{"formula": "sodium lutetium ruthenium hydride NaLuRuH6", "sg": "F-43m, no. 216", "case": "strained +2.25% in shear between [110] and [001]", "xc": "PBEsol", "εs": 12.7}
{"formula": "Ag2ZnSiS2Te2", "sg": "Fmm2", "xc": "PBEsol", "volume [A^3/atom]": 24.4}
{"formula": "In3Ga3S3TeSe2", "sg": "P31m", "xc": "LDA", "highest phonon frequency at q = 0 for the cell used in the calculation [cm^-1]": 295.9, "ΔH_mix relative to InGaSSe (P3m1) and InGaSTe (P3m1) [meV/atom]": -0.606}
{"formula": "calcium aluminum tin oxide CaAl2SnO6", "sg": "R3, no. 146", "xc": "DD-r2SCANH", "calculated bandgap [eV]": 5.74}
{"formula": "scandium aluminum nitride ScAlN2", "sg": "R-3m, no. 166", "case": "pressurized to 2.5 GPa", "xc": "r²SCAN", "volumetric strain [%]": -1.027}
{"formula": "BaCaP2As2", "sg": "P-1, no. 2", "xc": "MACE-MPA-0 (machine-learned potential)", "modulus of rigidity (Hill average) [GPa]": 17.60, "VRH-averaged elastic modulus E [GPa]": 46.26, "highest phonon frequency at q = 0 for the cell used in the calculation [cm^-1]": 310.4, "ΔH_mix relative to BaPAs (P21/m) and CaPAs (P21/m) [meV/atom]": 39.29, "Voigt-Reuss-Hill Poisson ratio ν_VRH": 0.314, "longitudinal sound speed in the polycrystalline material [km s⁻¹]": 3.924}
{"formula": "ZrTaNb2N4", "sg": "P3m1", "xc": "r²SCAN", "electronic density of states near the Fermi level (within about 0.2 eV) [states/eV per atom]": 0.220}
{"formula": "Ag2ZnPbS4", "sg": "I-4", "xc": "HSE06", "ΔEf [eV/atom]": -0.34}
{"formula": "K6Cu2IBr3", "sg": "C2", "xc": "PBEsol", "modulus of rigidity (Hill average) [GPa]": 6.34, "VRH-averaged elastic modulus E [GPa]": 16.23, "Voigt-Reuss-Hill Poisson ratio ν_VRH": 0.281, "longitudinal sound speed in the polycrystalline material [km s⁻¹]": 2.765, "S-wave velocity of the polycrystalline material [km s⁻¹]": 1.526}
{"formula": "infinite-layer SrCuO2", "sg": "P4/mmm, no. 123", "case": "-0.8% equibiaxial strain in (001)", "xc": "r²SCAN", "lowest zone-center optical phonon frequency (negative if imaginary) [cm^-1]": 156.6}
{"formula": "indium aluminum telluride InAlTe3", "sg": "R32, no. 155", "xc": "PET-OMAD-S (machine-learned potential)", "compression modulus [GPa]": 52}
{"formula": "NbWSSe3", "sg": "P3m1, no. 156", "xc": "HSE06+D3(BJ)", "elastic tensor component C33 [GPa]": 93.30, "elastic tensor component C44 [GPa]": 21.67, "Voigt-Reuss-Hill Poisson ratio ν_VRH": 0.226}
{"formula": "Li2InBr3", "sg": "P-4m2", "case": "at 4 GPa", "xc": "SevenNet-l3i5 (machine-learned potential)", "volume [A^3/atom]": 24.1}
{"formula": "Fr2Ag3I2Br3", "sg": "C2/m", "xc": "r²SCAN", "remark": "doubtful", "hole eff. mass (directional harmonic avg.) [mₑ]": 1.836}
{"formula": "Ni2Al2Ge", "sg": "P-3m1", "xc": "HSE06", "volume [A^3/atom]": 13.5}
{"formula": "CaZn2Al2 intermetallic", "sg": "P4/mmm, no. 123", "xc": "HSE06", "lowest zone-center optical phonon frequency (negative if imaginary) [cm^-1]": 131.0}
{"formula": "hafnium gallium carbide Hf2GaC", "sg": "R-3m, no. 166", "case": "+1.5% [11-20] uniaxial strain, lateral dimensions fixed", "xc": "HSE06", "electronic density of states near the Fermi level (within about 0.2 eV) [states/eV per atom]": 0.233, "average Fermi velocity [10⁵ m/s]": 6.636, "E_strain [meV/atom]": 3.512, "uniaxial stress (+ tensile, − compressive) [GPa]": 4.512}
{"formula": "SrSiO3", "sg": "Pm-3m", "case": "-2.4% uniaxial strain along [110]", "xc": "PBEsol", "volume [A^3/atom]": 9.7, "expt.": "unstrained SrSiO3 (C2/c): volume 14.87 Å³/atom (293 K, diffraction)"}
{"formula": "strontium magnesium germanide Sr3MgGe2", "sg": "Pn-3m, no. 224", "xc": "PBEsol", "volume [A^3/atom]": 33.2}
{"formula": "tantalum monophosphide (TaP)", "sg": "I4_1md, no. 109", "case": "uniaxial [110] strain of -1.6%", "xc": "SG4", "E_strain [meV/atom]": 5.489, "uniaxial stress (+ tensile, − compressive) [GPa]": -7.089}
{"formula": "half-Heusler ZrPdGe", "sg": "F-43m, no. 216", "xc": "SevenNet-0+D3(BJ) (machine-learned potential)", "modulus of rigidity (Hill average) [GPa]": 18.01, "VRH-averaged elastic modulus E [GPa]": 51.81, "elastic tensor component C11 [GPa]": 158.5, "elastic tensor component C12 [GPa]": 132.5, "elastic tensor component C44 [GPa]": 22.44, "Voigt-Reuss-Hill Poisson ratio ν_VRH": 0.439}
{"formula": "lead monoxide (PbO)", "sg": "Pnma, no. 62", "case": "pressurized to 2 GPa", "xc": "r2SCAN+rVV10", "remark": "without LO-TO splitting", "highest optical phonon frequency at Γ [cm^-1]": 534}
{"formula": "rubidium gold selenide RbAu3Se2", "sg": "P-3m1, no. 164", "xc": "PET-MAD-S 1.6+D3(BJ) (machine-learned potential)", "volume [A^3/atom]": 27.5, "expt.": "volume 28.17 Å³/atom (diffraction)"}
{"formula": "cesium copper bismuth chloride CsCu2BiCl6", "sg": "R-3, no. 148", "case": "uniaxial [0001] strain of -3%", "xc": "LDA", "volume [A^3/atom]": 30.4}